Within rSCAN, a thin film exposing the (111) face of Cd (about 13 Å thick, with Sn for the outermost Cd) is found to have a vacuum work function of 3.97 eV.
Within PBE+D4, EuGe2-type CaSi2 (11-20) (15.5 Å film) is found to have a DOS within ~0.2 eV of EF of 0.245 states/eV per atom.
Within HSE06, Cs2InAlBr4Cl2 (space group #139) (remark: doubtful: it includes the strain energy of another functional's geometry) is found to have an E_mix (ref. Cs2InAlBr6 and Cs2InAlCl6, both Fm-3m) of 0.186 meV atom⁻¹.
ordered GaAs0.4Sb0.6 (11-20) (space group #160) (6.4 Å film) was studied in PBE, where its mean nearest-neighbour distance equals 2.582 Å, its z_max − z_min of the slab's atomic positions equals 4.976 Å and its minimum nearest-neighbour distance equals 2.462 Å.
A two-dimensional crystal of ZrTaS4 (space group #10) (2 layers) was studied in PBE+D3(BJ), where its vacuum work function equals 5.25 eV.
Within PBE, rocksalt HfN (001) (space group #225) (11.4 Å film) is found to have a surface energy γ of 1.44 J m⁻².
In the lab, InGaZnO4 (R-3m) shows a band gap of 3.27 eV (powder, optical gap). InGaZnO4 (space group #160) was studied in PBE+D3(BJ), where its calculated largest eigenvalue gap in the neighborhood of the Fermi level equals 1.348 eV and its calculated electronic gap between occupied and empty levels equals 1.348 eV.
Within PBE, a neutral vanadium vacancy (Vac_{V}) in TaNbVN3 (space group #38) (30-atom cell) is found to have a mean outward relaxation of the nearest neighbours around the defect of 0.134 Å and a maximum host-atom displacement Δr_max of 0.161 Å.